{"formula": "ilmenite NaBiO3", "xc": "r2SCAN", "calculated band-gap energy [eV]": 1.69, "experiment": "optical gap = 2.6 eV (at an unstated temperature)"}
{"formula": "monoclinic Pb3BiV3O12 (lead bismuth vanadium oxide)", "sg": "Cc", "xc": "LDA", "cell parameter a [Å]": 10.571, "cell length b [Å]": 14.939, "unit-cell parameter c [Å]": 9.155, "beta [degrees]": 125.28}
{"formula": "orthorhombic SrTa2O6 (strontium tantalum oxide)", "sg": "Pnma", "xc": "r2SCAN0", "cell parameter a [Å]": 10.988, "cell length b [Å]": 7.601, "unit-cell parameter c [Å]": 5.605, "experiment": "a = 11.013, b = 7.632, c = 5.621 Å (diffraction, on the paper's own axes)"}
{"formula": "orthorhombic CaSiN2", "sg": "Pbca", "xc": "HSE06+D3", "formation energy from the elements [eV per atom]": -1.47}